Simulation summary

At the DFT-PBEsol level, NaHgPS4 in I-4 shows a lattice parameter a of 6.341 Å, a cell length c of 9.161 Å, a density ρ of 3.451 g/cc, an average distance from each atom to its closest neighbor of 2.220 Å and a shortest nearest-neighbor distance of 2.054 Å. At the DFT-r2SCAN level, Rb2PtH4 in P42/mnm shows a lattice parameter a of 5.866 Å and a cell length c of 8.419 Å. According to r2SCAN+D3(BJ), Al substituting for Sn (next to 3 S and 3 Se) in Sn3PtS4Se4 in Pm (1 in 6) has a lattice parameter a of 6.391 Å, a unit-cell parameter b of 3.701 Å, a cell length c of 11.47 Å, an average of the 6 shortest interatomic distances from the doping site of 2.508 Å and a change in average atomic volume of -4.684 %. At the DFT-r2SCAN level, the point defect Sn_{Ga} in Sc4Rh2PtGa in R-3m (substituted fraction x = 1/4) shows a lattice parameter a of 4.627 Å, a cell length c of 22.82 Å, an average of the 8 shortest interatomic distances from the doping site of 2.926 Å and a change in average atomic volume of 1.310 %. According to DFT-r2SCAN, the point defect Fe_{Ir} in IrPt2 in P-3m1 (substituted fraction x = 1/9) has a lattice parameter a of 2.770 Å, a cell length c of 6.715 Å, an average of the 12 shortest interatomic distances from the doping site of 2.721 Å and a change in average atomic volume of -0.296 %. At the DFT-r2SCAN level, Au4Cu3Zn in C2/m shows a lattice parameter a of 11.54 Å, a unit-cell parameter b of 11.59 Å and a cell length c of 7.648 Å. According to DFT-r2SCAN, the point defect K_{Sr} in Sr2Pt3NiAl4 in C222 (substituted fraction x = 1/6) has a lattice parameter a of 6.159 Å, a unit-cell parameter b of 6.177 Å, a cell length c of 10.15 Å, an average of the 17 shortest interatomic distances from the doping site of 3.364 Å and a change in average atomic volume of -0.042 %. According to DFT-r2SCAN, the point defect As_{Mg} in cubic magnesium peroxide (substituted fraction x = 1/16) has a lattice parameter a of 4.866 Å and a change in average atomic volume of 2.001 %. According to DFT-r2SCAN, CsRbAu2 in Fm-3m has a lattice parameter a of 8.389 Å. According to DFT-r2SCAN, the point defect Li_{Ru} in FeSi-type RuGe (Li doping level: 12.5%) has a lattice parameter a of 4.837 Å, an average of the 13 shortest interatomic distances from the doping site of 2.747 Å and a change in average atomic volume of -1.238 %. At the DFT-r2SCAN level, C substituting for N (site 8 of 8) in Hf2Zr5TaN8 in P1 (1 in 16) shows a lattice parameter a of 3.155 Å, a unit-cell parameter b of 6.314 Å, a cell length c of 9.991 Å, an average of the 6 shortest interatomic distances from the doping site of 2.281 Å and a change in average atomic volume of 0.506 %. According to DFT-r2SCAN, bct silicon in I4/mmm has a lattice parameter a of 6.649 Å, a cell length c of 3.842 Å, a density ρ of 2.197 g/cc, an average distance from each atom to its closest neighbor of 2.342 Å and an average nearest-neighbor distance around Si (CN = 4) of 2.360 Å. In experiments on Si (cubic, Fd-3m), the density is 2300 kg/m³. At the DFT-r2SCAN level, the point defect Pb_{Fe} (site 1 of 3) in FeGa in R-3m (substituted fraction x = 1/13) shows a lattice parameter a of 13.01 Å, a cell length c of 7.566 Å, an average of the 12 shortest interatomic distances from the doping site of 2.718 Å and a change in average atomic volume of 7.018 %. According to DFT-r2SCAN, the point defect Pb_{Nb} in niobium monoxide in Pm-3m (substituted fraction x = 1/12) has a lattice parameter a of 4.270 Å, an average of the 4 shortest interatomic distances from the doping site of 2.328 Å and a change in average atomic volume of 3.754 %. At the DFT-PBEsol level, the point defect Rh_{Co} (next to 8 Co and 4 Cu) in Co3Ni4Cu in P4mm (Rh doping level: 16.7%) shows a lattice parameter a of 2.469 Å, a cell length c of 14.11 Å, an average of the 12 shortest interatomic distances from the doping site of 2.520 Å and a change in average atomic volume of 2.305 %. According to DFT-r2SCAN, Fe5GaP in P4/mmm has a lattice parameter a of 3.650 Å and a cell length c of 6.461 Å. At the DFT-r2SCAN level, Ge11Si in Pm shows a lattice parameter a of 6.915 Å, a unit-cell parameter b of 3.995 Å and a cell length c of 9.792 Å. According to DFT-r2SCAN, BaMg2Au in Cmcm has a lattice parameter a of 4.506 Å, a unit-cell parameter b of 11.99 Å, a cell length c of 8.434 Å, a density ρ of 5.583 g/cc, an average distance from each atom to its closest neighbor of 2.958 Å and a shortest nearest-neighbor distance of 2.838 Å. Experimentally, it has a = 4.503, b = 11.839, c = 8.388 Å (single crystal, single-crystal X-ray diffraction, on the paper's own axes). At the DFT-r2SCAN level, the point defect Sn_{Ge} in Ag2GeS3 in Cmc21 (substituted fraction x = 1/6) shows a lattice parameter a of 11.90 Å, a unit-cell parameter b of 7.048 Å, a cell length c of 6.496 Å, an average of the 4 shortest interatomic distances from the doping site of 2.422 Å and a change in average atomic volume of 1.520 %. According to DFT-PBEsol, the point defect Au_{Ni} (site 3 of 3) in Co3Ni5 in Cmmm (substituted fraction x = 1/20) has a lattice parameter a of 6.943 Å, a unit-cell parameter b of 7.063 Å, a cell length c of 3.466 Å, an average of the 12 shortest interatomic distances from the doping site of 2.536 Å and a change in average atomic volume of 2.150 %. At the DFT-r2SCAN level, Sb substituting for Ru in NbRu2Al in Fm-3m (6.25% Sb) shows a lattice parameter a of 6.198 Å, an average of the 8 shortest interatomic distances from the doping site of 2.782 Å and a change in average atomic volume of 2.099 %. According to DFT-r2SCAN, TaW2CN2 in P3m1 has a lattice parameter a of 2.918 Å and a cell length c of 8.586 Å. At the DFT-r2SCAN level, bcc chromium shows a lattice parameter a of 2.828 Å. In the lab, it shows a = 2.884 Å (bcc, X-ray diffraction). At the HSE06+D3 level, GaTeSiAs in P3m1 shows a lattice parameter a of 3.852 Å, a cell length c of 8.294 Å, a density ρ of 4.679 g/cc, an average distance from each atom to its closest neighbor of 2.452 Å and a mean interlayer distance of 8.294 Å. According to DFT-r2SCAN, Pb substituting for Al in Al in I4/mmm (1 in 36) has a lattice parameter a of 2.832 Å, a cell length c of 4.073 Å, an average of the 12 shortest interatomic distances from the doping site of 2.965 Å and a change in average atomic volume of 2.985 %. According to DFT-PBEsol, Cd substituting for Mn in MnCo2Ge in Fm-3m (12.5% Cd) has a lattice parameter a of 5.684 Å, an average of the 8 shortest interatomic distances from the doping site of 2.539 Å and a change in average atomic volume of 1.639 %. According to r2SCAN+D3(BJ), the point defect Bi_{Se} (next to 1 Ga and 2 In) in In3GaSe2S2 in Cm (substituted fraction x = 1/6) has a lattice parameter a of 11.35 Å, a unit-cell parameter b of 3.874 Å, a cell length c of 9.904 Å, an average of the 3 shortest interatomic distances from the doping site of 2.912 Å and a change in average atomic volume of 3.235 %. According to DFT-PBEsol, Mg3TaIr4 in P4/mmm has a lattice parameter a of 4.378 Å and a cell length c of 6.209 Å. According to DFT-r2SCAN, the point defect Fe_{Ru} in SrRu2O6 in P-31m (substituted fraction x = 1/6) has a lattice parameter a of 5.157 Å, a cell length c of 5.274 Å, an average of the 6 shortest interatomic distances from the doping site of 1.845 Å and a change in average atomic volume of -0.799 %. At the DFT-r2SCAN level, V substituting for Ta in TaW2Mo3 in P4/mmm (1 in 4) shows a lattice parameter a of 3.164 Å, a cell length c of 9.515 Å, an average of the 8 shortest interatomic distances from the doping site of 2.743 Å and a change in average atomic volume of -1.100 %. According to DFT-r2SCAN, the point defect Cl_{S} in Ti7As2S2 in Imm2 (substituted fraction x = 1/6) has a lattice parameter a of 3.353 Å, a unit-cell parameter b of 12.97 Å, a cell length c of 7.762 Å, an average of the 8 shortest interatomic distances from the doping site of 2.560 Å and a change in average atomic volume of 0.215 %. According to DFT-r2SCAN, Co3Ga4 in C2/m has a lattice parameter a of 6.941 Å, a unit-cell parameter b of 4.004 Å, a cell length c of 6.825 Å, a density ρ of 8.480 g/cc, an average distance from each atom to its closest neighbor of 2.409 Å and an average nearest-neighbor distance around Ga (CN = 11) of 2.609 Å.